## cubic hafnium(IV) nitride (I-43d, #220), +2.4% uniaxial deformation along [111]
hybrid DFT (HSE06) results
lattice constant a: 6.724 Å
density: 12.93 g/cm³
mean distance to the nearest neighbour: 2.188 Å
shortest distance from Hf to its first shell of neighbours: 2.188 Å
longest distance from Hf to its first shell of neighbours: 2.532 Å
mean transverse strain: -0.558 %
measured: unstrained Hf3N4 (I-43d): a = 6.702 Å (powder); unstrained Hf3N4 (cubic (c-Hf3N4), I-43d): density 13.06 g/cm³

## ZnAu2Ga (P63/mmc), at 5 GPa
DFT (r2SCAN) results
lattice constant a: 4.277 Å
lattice constant c: 8.470 Å
density: 13.09 g/cm³
mean distance to the nearest neighbour: 2.644 Å
shortest distance from Ga to its first shell of neighbours: 2.590 Å
longest distance from Ga to its first shell of neighbours: 2.590 Å

## C5H4N2O3S2 (P-1, #2), at p = 4 GPa
HSE06+D3 results
lattice constant a: 5.573 Å
lattice constant b: 7.108 Å
lattice constant c: 8.476 Å
density: 2.223 g/cm³
mean distance to the nearest neighbour: 1.229 Å
shortest distance from N to its first shell of neighbours: 1.012 Å
measured: C5H4N2O3S2 (P-1): a = 5.833, b = 7.459, c = 9.197 Å (293 K, X-ray diffraction, on the paper's own axes)

## NaMnAsO4 (I-4), spins parallel
DFT (PBEsol) results
lattice constant a: 5.004 Å
lattice constant c: 8.739 Å
density: 3.290 g/cm³
mean distance to the nearest neighbour: 1.849 Å

## InCuO (Cmme), at 2.5 GPa
DFT (PBEsol) results
lattice constant a: 5.968 Å
lattice constant b: 8.745 Å
lattice constant c: 3.594 Å
density: 6.882 g/cm³
mean distance to the nearest neighbour: 1.988 Å
shortest distance from O to its first shell of neighbours: 1.827 Å

## CuAu-ordered InGaP2 (P-4m2), -1.2% biaxial strain in the (001) plane
DFT (PBEsol) results
lattice constant a: 3.941 Å
lattice constant c: 5.755 Å
density: 4.579 g/cm³
mean distance to the nearest neighbour: 2.406 Å
shortest distance from Ga to its first shell of neighbours: 2.370 Å
longest distance from Ga to its first shell of neighbours: 2.370 Å

## KTlO (C2/m)
hybrid DFT (HSE06) results
lattice constant a: 13.05 Å
lattice constant b: 3.641 Å
lattice constant c: 6.324 Å
density: 5.997 g/cm³
mean distance to the nearest neighbour: 2.450 Å
β of the conventional cell: 107.0 °
measured: a = 12.87, b = 3.621, c = 6.286 Å (structure determination, on the paper's own axes)

## Sn2As2Se5 (P-3m1)
HSE06+D3 results
lattice constant a: 3.929 Å
lattice constant c: 16.42 Å
density: 5.917 g/cm³
mean distance to the nearest neighbour: 2.773 Å
shortest distance from Sn to its first shell of neighbours: 2.911 Å
longest distance from Sn to its first shell of neighbours: 2.945 Å

## copper aluminate spinel
DFT (r2SCAN) results
lattice constant a: 8.072 Å
density: 4.585 g/cm³
mean distance to the nearest neighbour: 1.914 Å
shortest distance from Al to its first shell of neighbours: 1.908 Å
longest distance from Al to its first shell of neighbours: 1.908 Å
measured: a = 8.09 Å (H1_1 (spinel type), diffraction), density 4532 kg/m³ (293 K)

## C7H10O5 (P1, #1), at p = 3 GPa
r²SCAN+D3(BJ) results
lattice constant a: 4.793 Å
lattice constant b: 5.259 Å
lattice constant c: 6.700 Å
density: 1.822 g/cm³
mean distance to the nearest neighbour: 1.114 Å
shortest distance from C to its first shell of neighbours: 1.084 Å

## Sr4N2FBr (R-3m)
hybrid DFT (HSE06) results
lattice constant a: 3.853 Å
lattice constant c: 40.58 Å
density: 4.558 g/cm³
mean distance to the nearest neighbour: 2.706 Å

## FeCoNi3 (Imm2, #44)
DFT (PBEsol) results
lattice constant a: 2.448 Å
lattice constant b: 3.510 Å
lattice constant c: 12.27 Å
density: 9.164 g/cm³
mean distance to the nearest neighbour: 2.434 Å

## Zr3Pd4Sb4 (I-42m, #121)
DFT (r2SCAN) results
lattice constant a: 6.349 Å
lattice constant c: 12.52 Å
density: 7.808 g/cm³
mean distance to the nearest neighbour: 2.713 Å

## Sr6TaO8 (Fm-3m, #225)
DFT (r2SCAN) results
lattice constant a: 10.20 Å
density: 5.227 g/cm³
mean distance to the nearest neighbour: 2.301 Å
shortest distance from O to its first shell of neighbours: 2.018 Å
longest distance from O to its first shell of neighbours: 2.550 Å

## NbW3Se7Te (P3m1, #156), +1.5% uniaxial deformation along [1-100]
r²SCAN+D3(BJ) results
lattice constant a: 3.390 Å
lattice constant c: 26.33 Å
density: 8.480 g/cm³
mean distance to the nearest neighbour: 2.561 Å
shortest distance from Nb to its first shell of neighbours: 2.554 Å
longest distance from Nb to its first shell of neighbours: 2.775 Å

## MoCo2NiSi5 (Cm, #8)
DFT (r2SCAN) results
lattice constant a: 12.73 Å
lattice constant b: 3.802 Å
lattice constant c: 5.414 Å
density: 5.780 g/cm³
mean distance to the nearest neighbour: 2.314 Å
β of the conventional cell: 115.2 °